Experimentally, unstrained Pd2Si (P-62m) has a volume of 13.94 Å³/atom (diffraction). According to DFT-LDA, Pd2Si (P-62m) (-1.5% uniaxial strain along [11-20]) has a mean atomic volume of 13.5 Å^3/atom.

At the HSEsol level, LiZrIrSi (F-43m) shows a calculated smallest direct gap of 2.793 eV and a directionally averaged hole effective mass (harmonic mean) of 0.600 m₀.

According to BEEF-vdW, γ-Au9In4 (under biaxial strain of -1.5% in the (001) plane) has a N(E) within ~0.4 eV of E_F of 0.266 states/eV per atom, an E_strained − E_unstrained of 3.113 meV per atom and a mean in-plane stress σ_∥ (positive = tensile) of -1.434 GPa.

At the optB88-vdW level, SeO2 (P42/mnm) shows a N(E) within ~0.2 eV of E_F of 0.090 states/eV per atom, a VRH shear modulus G of 48.73 GPa, an E_Hill of 131.0 GPa, an energy difference ΔE with respect to the P1 phase of 172.6 meV per atom and a ν_VRH of 0.344.

According to r2SCAN+D4, krypton (P63/mmc) (under an applied pressure of 8 GPa) has a relative enthalpy ΔH vs. the face-centered cubic structure of -0.010 meV per atom.

At the optB88-vdW level, NaCaCoH6 (F-43m) (lattice parameters set to NaSrCoH6 values) shows an electron band mass of 0.74 m₀.

At the HSE06 hybrid DFT level, YZrCo2 (P4/mmm) shows a mean atomic volume of 18.5 Å^3/atom.

According to DFT (PBEsol), molybdenum diphosphide (C2/m) (-1.2% uniaxial deformation along [001]) has a N(E) within ~0.2 eV of E_F of 0.239 states/eV per atom, an E_strained − E_unstrained of 2.174 meV per atom and a σ_uniaxial (tensile > 0) of -3.841 GPa.